First-principles data

When tetragonal CdRb2F4 (#139) is calculated with DFT (LDA), the formation energy per atom is -2.83 eV/atom.
We ran mBEEF on MgAcGeBr (R-3m) (at 1 GPa) and found that its calculated lowest direct bandgap is 1.400 eV.
We ran GFN1-xTB (tight binding) on Ge7C (Cm) (remark: without LO-TO splitting) and found that its maximum zone-center phonon frequency (no LO-TO splitting) is 392 cm^-1.
When ZnScZr2 (P4mm) (on the lattice of MgScZr2) is calculated with DFT-r2SCAN, the basal-plane ρλ is 13.45 10⁻¹⁶ Ω m² and the ρλ figure of merit for c-axis transport is 36.42 10⁻¹⁶ Ω m².
We ran DFT-r2SCAN on monoclinic Pt2Cs4S2TeSe (#8) (at 4 GPa) (remark: without LO-TO splitting) and found that its maximum zone-center phonon frequency (no LO-TO splitting) is 325 cm^-1.
We ran ωB97X on monoclinic TaLaBa2O6 (#12) (at 10 GPa) and found that its calculated electronic band gap is 10.32 eV.
We ran DFT-r2SCAN on RbICl2 (P63/mmc) and found that its mean high-frequency relative permittivity is 2.443, its orientationally averaged refractive index in the long-wavelength limit is 1.563 and its linear birefringence (e-ray index minus o-ray index) is 0.423.
When rhombohedral Zn3Al (#166) is calculated with DFT-HSE06 (remark: doubtful: it relaxed to a cell whose proportions differ from the given one's by over 8%), the frequency of the lowest Γ-point optical mode (negative values denote imaginary frequencies) is 80.06 cm^-1.
When W2Al (I4/mcm) is calculated with DFT-PBEsol, the elastic modulus C33 is 410.3 GPa, the elastic modulus C44 is 122.7 GPa, the Poisson's ratio (Hill) is 0.302, the polycrystalline longitudinal elastic wave velocity vl is 5.215 km/s, the transverse sound velocity vt of the polycrystalline aggregate is 2.780 km/s and the Debye temperature from elastic wave velocities is 373.9 K.
We ran PET-MAD-S 1.6 (machine-learned potential) on TaC (Cmcm) and found that its average volume per atom is 12.3 Å^3/atom. Experiment gives TaC (Fm-3m) a volume of 11.04 Å³/atom (diffraction).
When Mo3Te5Se (R3) is calculated with rev-vdW-DF2 (remark: doubtful: the gap is so narrow that the bands may be inverted), the directional harmonic mean hole mass ⟨1/mh*⟩⁻¹ is 0.548 m₀.
We ran HSE06+D3(BJ) on tetragonal Nb3Te2 (#139) ((001) plane strained biaxially by +1%) and found that its average volume per atom is 20.7 Å^3/atom.